Simulation summary

PW91 predicts that HfMo (P-6m2) (remark: doubtful) has a mean Fermi speed of 2.848 10⁵ m/s. PET-OMat-S+D3(BJ) (machine-learned potential) gives triclinic ordered Sc0.2Ga0.4Al0.4N (P1) a polycrystalline transverse sound velocity of 5.282 km/s and a Debye temperature derived from elastic moduli of 824.4 K. DFT-r2SCAN gives SnGeSiN4 (Pm) a conduction-band effective mass of 0.27 m_e. DFT (LDA) predicts that tetragonal BaPbHf2O6 (P4/mmm) (+6.75% shear strain between [110] and [001]) (remark: doubtful) has a conduction-band effective mass of 0.89 m_e. PET-OMAD-S (machine-learned potential) gives trigonal ordered W0.5Mo0.5SSe (P3m1) (remark: doubtful: it includes the strain energy of another functional's geometry) a ΔE_f of -0.78 eV per atom. revTPSS predicts that CaTiO3 (Pm-3m) (on the lattice of CaSnO3) (remark: doubtful) has a harmonic average of the effective mass of holes over crystal directions of 1.261 m_e. GFN1-xTB (tight binding) predicts that tetragonal PtS (+1% biaxial strain in the (100) plane) (remark: without LO-TO splitting) has a highest Γ-point phonon frequency of 367 1/cm. r2SCAN+D3(BJ) predicts that TaSSe (P63mc) (at 1 GPa) has an a-axis length of 3.374 Å, a lattice constant c of 12.44 Å, a theoretical density of 7.906 g/cc and a mean NN distance of 2.504 Å. DFT-PBEsol gives an ultrathin sheet of P2Se3 an E_vac − E_VBM of 5.41 eV. DFT-PBEsol gives orthorhombic ordered Sc0.75Al0.25N (Cmmm) (-0.8% biaxial strain in the (001) plane) a longest Sc–X distance (X = first-shell neighbor) of 2.238 Å and a (001) out-of-plane strain of 0.404 %. DFT-PBEsol gives trigonal ordered Hg0.5Zn0.5Se0.25S0.25Te0.5 (P3m1) (-1.5% uniaxial strain along [0001]) an atomic volume of 27.3 Å³ per atom. DFT-PBEsol predicts that an ultrathin sheet of ordered Ta2Se0.5Te0.5 (+2.25% uniaxial strain in its plane, at right angles to a shortest lattice vector, other dimensions held) (remark: doubtful) has a workfunction of 3.94 eV. vdW-DF-cx gives cubic FeIr3 (Pm-3m) (remark: not the ground state) a net magnetic moment μ of 0.69 Bohr magnetons per atom. rigid-ion Morse (force field) gives Nd2CoO4 (Fmmm) (remark: not the ground state) an atomic volume of 13.6 Å³ per atom. DFT-PBE gives rhombohedral LaSbAl2O6 (R32) a harmonic average of the effective mass of holes over crystal directions of 1.149 m_e. PET-OMat-S (machine-learned potential) gives monoclinic In2GaAl3N6 (Cm) (-0.75% biaxial strain in the (001) plane) an atomic volume of 12.3 Å³ per atom. LAK gives monoclinic PdNi3Ge2Si2 (Pm) (+3% uniaxial strain along [001]) an average DOS within approximately ±0.2 eV of the Fermi level of 0.294 states/eV per atom. PET-OMAD-S (machine-learned potential) gives orthorhombic tridymite (SiO2) (C222_1) an atomic volume of 15.3 Å³ per atom. When it is measured, the volume is 15.08 Å³/atom (diffraction). optB88-vdW predicts that orthorhombic In2O3 (Pnma) (remark: doubtful: it includes the strain energy of another functional's geometry) has a total-energy difference E − E_Pbca of 179.6 meV/atom. DFT-r2SCAN gives B2 MgSc (Pm-3m) a theoretical density of 2.470 g/cc, a mean NN distance of 3.116 Å, an a-axis length of 3.598 Å and an average distance from the Sc site to its 8 nearest neighbors of 3.116 Å. In the lab, it shows a = 3.597 Å (CsCl type, stoichiometric composition). DFT-r2SCAN gives cubic BaTiO3 (Pm-3m) (+0.8% biaxial strain in the (001) plane) a theoretical density of 6.015 g/cc, a mean NN distance of 2.165 Å, a shortest Ba–neighbor distance in the first coordination shell of 2.828 Å, a longest Ba–X distance (X = first-shell neighbor) of 2.847 Å and a (001) out-of-plane strain of -0.564 %. As measured, unstrained BaTiO3 (cubic, Pm-3m) has a density of 6.017 g/cm³ (above 393 K). MACE-MPA-0 (machine-learned potential) predicts that rhombohedral TiBiFe2O6 (R3) (at 3 GPa) has an atomic volume of 11.8 Å³ per atom. mBJ gives monoclinic CaSc2ZrO6 (P2_1/c) (remark: doubtful) a computed minimum direct band gap of 0.619 eV. DFT (LDA) gives orthorhombic ordered Hf0.5Zr0.5GeO4 (Pmm2) a conduction-band effective mass of 0.26 m_e.